DFT results

Ag3AsO4 (trisilver arsenate) (P-43n), at 4 GPa by HSE06 (remark: doubtful) → calculated smallest direct gap 1.293 eV; vs lab value: Ag3AsO4 (P-43n) at ambient pressure: band gap 1.55 eV (powder, diffuse reflectance)
beta-Li3N (P63/mmc), +1.5% shear strain between [11-20] and [1-100] by HSE06 → calculated smallest direct gap 3.367 eV, hole mass (harmonic mean over directions) 1.122 m_e, energy relative to the unstrained cell 0.553 meV/atom, shear stress 0.726 GPa
Ag2SiO3 (silver metasilicate) (P2_12_12_1), +1.6% uniaxial strain along [010], other dimensions held by HSE06 → calculated smallest direct gap 2.085 eV
rhombohedral lanthanum aluminium oxide, -1% biaxial strain in the (10-10) plane by CAM-B3LYP → calculated smallest direct gap 8.521 eV; vs lab value: unstrained LaAlO3 (R-3c): band gap 5.6 eV (single crystal, optical measurement)
LaGaO3 (lanthanum gallium oxide) (Pm-3m) by DD-r²SCANH → calculated smallest direct gap 5.619 eV; vs lab value: LaGaO3 (Pnma): band gap 4.4 eV
Cs2PoI6 (Fm-3m), +4.5% biaxial strain in the (110) plane by r²SCAN → calculated smallest direct gap 2.027 eV
ReRa2NaO6 (Fm-3m) by MS-PBEl → calculated smallest direct gap 2.147 eV
Cd2Ba2As2O (I4/mmm) by HSE06 (remark: doubtful) → calculated smallest direct gap 0.342 eV
baddeleyite-type titanium(IV) oxide (P2_1/c), +1% uniaxial strain along [010] by HSE06 → calculated smallest direct gap 3.972 eV, hole mass (harmonic mean over directions) 1.006 m_e, energy relative to the unstrained cell 0.824 meV/atom, uniaxial stress, positive in tension 3.146 GPa; vs lab value: unstrained TiO2 (anatase, I41/amd): smallest direct gap 3.98 eV (experiment quoted from earlier work), hole mass 0.8 m_e
InTlK4Cl6 (C2/m), +0.5% biaxial strain in the (010) plane by HSE06 → calculated smallest direct gap 4.352 eV, energy relative to the unstrained cell 0.151 meV/atom, mean in-plane stress, positive in tension 0.146 GPa
C13H12N2O2 (P-1) by LDA → calculated smallest direct gap 2.138 eV
SnHf2S4Se2 (P3m1), +0.75% biaxial strain in the (0001) plane by LDA → calculated smallest direct gap 1.121 eV